DFT results

Task: estimate the HSE06 hybrid DFT result for TiBr2 (Fm-3m).
Answer: magnetic moment 0.67 μ_B/atom

Q: What does Stillinger-Weber (force field) give for trigonal Hg3 S5 Se1 Zn3 (#156) (under biaxial strain of +2% in the (0001) plane)?
A: The ΔE vs. the undeformed cell is 6.912 meV/atom and the avg. in-plane stress (+ = tension) is 2.425 GPa.

Q: What does DFT (PBEsol) give for monoclinic Al8 C3 Si3 (#8) (under biaxial strain of +3% in the (001) plane)?
A: The maximum first-shell Si–neighbour separation r_max is 3.000 Å.

Task: estimate the DFT (PBEsol) result for monoclinic In3 N1 P2 (#6) (remark: doubtful: it includes the strain energy of another functional's geometry).
Answer: formation energy per atom -0.08 eV per atom

Task: estimate the PBE0 result for trigonal Cd2 S1 Se1 (#156).
Answer: calculated energy band gap 2.10 eV

Experiment gives unstrained Si (Fd-3m) a volume of 20.02 Å³/atom (298 K, diffraction).
Q: What does Tersoff (force field) give for monoclinic Si (#12) (+2.4% axial strain in the [100] direction)?
A: The V/N is 21.2 Å³/atom.

Task: estimate the PBE+U result for tetragonal Cu2 Gd5 Hg1 (#140).
Answer: cell parameter a 8.019 Å and lattice constant c 13.09 Å

Q: What does LAK give for ScSi2NbO8 (I-4m2) (-3.6% biaxial strain in the (110) plane, other dimensions held)?
A: The directionally averaged hole effective mass (harmonic mean) is 2.401 m_e, the ΔE vs. the undeformed cell is 52.03 meV/atom and the avg. in-plane stress (+ = tension) is -23.20 GPa.

Task: estimate the DFT (PBE) result for monoclinic Ge4 Ni3 Pt1 (#6) (under biaxial strain of +1% in the (100) plane).
Answer: maximum first-shell Pt–neighbour separation r_max 2.960 Å and strain perpendicular to the (100) plane -1.018 %

Task: estimate the HSE06 hybrid DFT result for tetragonal Hg1 P6 Sn3 Zn2 (#115) (under biaxial strain of +1.5% in the (001) plane).
Answer: calculated minimum direct band gap 0.676 eV

Q: What does B3LYP give for Sr2TiSnO6 (I4/m) (on the lattice of Sr2HfSnO6)?
A: The calculated energy band gap is 4.12 eV.

In the lab, GeTe (R3m) shows a formation enthalpy of -7.8 kcal/mol (298 K).
Q: What does r2SCAN+rVV10 give for α-GeTe (remark: doubtful: it includes the strain energy of another functional's geometry)?
A: The formation energy per atom is -0.04 eV per atom.

Task: estimate the GFN1-xTB (tight binding) result for orthorhombic Mo1 S6 W1 (#38) (ε_biax = +4.5% in the (001) plane, all other strains zero) (remark: doubtful: it relaxed to a cell whose proportions differ from the given one's by over 8%).
Answer: mean density of states in a window of roughly ±0.2 eV centred on E_F 0.169 states/eV per atom, ΔE vs. the undeformed cell 59.91 meV/atom and avg. in-plane stress (+ = tension) 8.483 GPa

Task: estimate the DFT-LDA result for Sn3Ge3Si2 (P3m1) (+1% biaxial strain in the (11-20) plane).
Answer: mean density of states in a window of roughly ±0.2 eV centred on E_F 0.084 states/eV per atom

Q: What does DFT (PBEsol) give for trigonal Mg1 O4 Zn3 (#156) (-1% axial strain in the [0001] direction)?
A: The V/N is 11.8 Å³/atom.

Task: estimate the MACE-MPA-0 (machine-learned potential) result for tetragonal Ge2 Nb1 O8 Sc1 (#82) (+1% axial strain in the [001] direction).
Answer: V/N 10.5 Å³/atom

Q: What does DFT (PBEsol) give for hexagonal C1 Si1 (#187)?
A: The mean density of states in a window of roughly ±0.2 eV centred on E_F is 0.284 states/eV per atom, the Fermi velocity averaged over the Fermi surface is 10.82 10⁵ m/s and the relative energy vs. the P3m1 polymorph is 1235 meV/atom.

Task: estimate the BLYP result for tetragonal Ir1 K1 La1 O4 (#107) (remark: doubtful: it includes the strain energy of another functional's geometry).
Answer: formation energy per atom -1.94 eV per atom

Task: estimate the DFT (PBE) result for orthorhombic Mo1 Si4 Ti1 (#22).
Answer: maximum first-shell Ti–neighbour separation r_max 3.201 Å

Measurements on unstrained ZnGeN2 (Pna21) find a volume of 11.40 Å³/atom (diffraction).
Task: estimate the PET-MAD-S 1.6 (machine-learned potential) result for β-NaFeO2-type ZnGeN₂ (under biaxial strain of +1% in the (001) plane).
Answer: V/N 11.5 Å³/atom

Task: estimate the PET-MAD-S 1.6 (machine-learned potential) result for CdZnSeTe (R3m) (-0.8% biaxial strain in the (0001) plane) (remark: without LO-TO splitting).
Answer: maximum zone-center phonon frequency (no LO-TO splitting) 204 1/cm

Q: What does GFN1-xTB (tight binding) give for In3AlGa2P3As3 (P31c)?
A: The energy relative to the P31m ordering with 67% unlike pairs is -0.419 meV/atom.

Q: What does PET-OMAD-S (machine-learned potential) give for rhombohedral Ag1 La1 O2 (#166) (+2% strain along [0001], no Poisson relaxation)?
A: The minimum optical phonon frequency ω_min at the Γ point (imaginary modes negative) is 69.58 1/cm.

Task: estimate the optB88-vdW result for trigonal As1 Cl1 Ti1 (#156) (remark: without LO-TO splitting).
Answer: maximum zone-center phonon frequency (no LO-TO splitting) 315 1/cm

Task: estimate the DFT (PBEsol) result for orthorhombic Ni5 Pd2 Pt1 (#65).
Answer: mean density of states in a window of roughly ±0.2 eV centred on E_F 1.589 states/eV per atom, spin polarization ratio near the Fermi energy -71.64 % and maximum spin magnetic moment on a single atom 0.744 μ_B

Q: What does r2SCAN meta-GGA give for hexagonal C1 Ta1 (#194) (remark: doubtful: it includes the strain energy of another functional's geometry)?
A: The E − E_rocksalt is 160.3 meV/atom.

Task: estimate the PBE+D3(BJ) result for tetragonal Ge1 Li2 Pb1 Se4 (#82).
Answer: V/N 27.3 Å³/atom

Q: What does HSE06 hybrid DFT give for ilmenite-type ZnSiO3 (R-3) (at 4.5 GPa)?
A: The calculated minimum direct band gap is 6.350 eV.

Q: What does DFT-LDA give for orthorhombic Br1 Ga1 S1 (#59) (-3.6% strain along [010], no Poisson relaxation)?
A: The calculated energy band gap is 1.11 eV.

Q: What does EAM (force field) give for orthorhombic Fe1 Pd1 Pt2 (#47)?
A: The minimum optical phonon frequency ω_min at the Γ point (imaginary modes negative) is 71.80 1/cm.

Task: estimate the r2SCAN meta-GGA result for tetragonal Br3 Ca2 P1 Sn1 (#123) (-0.75% axial strain in the [100] direction).
Answer: calculated energy band gap 0.00 eV

Task: estimate the DFT-LDA result for Cd2HgS2Se (Imm2).
Answer: calculated energy band gap 0.00 eV